Computed values

* H4B2O4 (space group P21/c, no. 14): BLYP (remark: it relaxed far from the starting structure) lattice constant a 17.345 Å, b-axis length 7.766 Å, c lattice constant 16.175 Å, crystallographic angle β 153.50 deg
* Pb3BiP3O12 (space group Cc, no. 9): BLYP lattice constant a 10.747 Å, b-axis length 15.181 Å, c lattice constant 9.290 Å, crystallographic angle β 125.31 deg
* In2Na2GeS6 (space group Cc, no. 9): r2SCAN meta-GGA lattice constant a 12.163 Å, b-axis length 7.944 Å, c lattice constant 12.413 Å, crystallographic angle β 108.66 deg [expt.: a = 12.165, b = 7.821, c = 12.236 Å (single crystal, 293 K, single-crystal X-ray diffraction, on the paper's own axes)]
* CuSm2BaO5 (space group Pnma, no. 62): BLYP lattice constant a 12.580 Å, b-axis length 5.861 Å, c lattice constant 7.554 Å [expt.: a = 12.405, b = 5.744, c = 7.283 Å (diffraction, on the paper's own axes)]
* Al3Sc2Y3O12 garnet: r2SCAN0 lattice constant a 12.276 Å [expt.: a = 12.324 Å]
* Mn2Mo3O8 (space group P63mc): DFT-LDA lattice constant a 5.717 Å, c lattice constant 9.857 Å [expt.: a = 5.795 Å (Zn2Mo3O8 type, hexagonal)]
* Ba2TiO4 (space group P21/c): GGA-PBEsol lattice constant a 6.105 Å, b-axis length 7.616 Å, c lattice constant 11.741 Å, crystallographic angle β 117.28 deg
* InSb2S4Cl (space group C2/m, no. 12): AM05 lattice constant a 20.293 Å, b-axis length 3.842 Å, c lattice constant 11.823 Å, crystallographic angle β 120.21 deg [expt.: a = 19.877, b = 3.852, c = 11.484 Å (293 K, X-ray diffraction, on the paper's own axes)]
* cubic SiP2: rVV10 lattice constant a 5.804 Å [expt.: a = 5.704 Å (cubic pyrite-type, powder X-ray diffraction)]
* Rh3Ce (space group Pm-3m, no. 221): PBE0 lattice constant a 4.008 Å [expt.: a = 4.037 Å (Cu3Au type)]
* tetradymite-type Sb2Te2Se: PBE0 lattice constant a 4.192 Å, c lattice constant 31.749 Å [expt.: a = 4.188, c = 29.937 Å (tetradymite type)]
* rhombohedral Bi2Se3 (space group R-3m, no. 166): r2SCAN+D3 lattice constant a 4.142 Å, c lattice constant 29.353 Å [expt.: a = 4.14, c = 28.7 Å (tetradymite, 298 K)]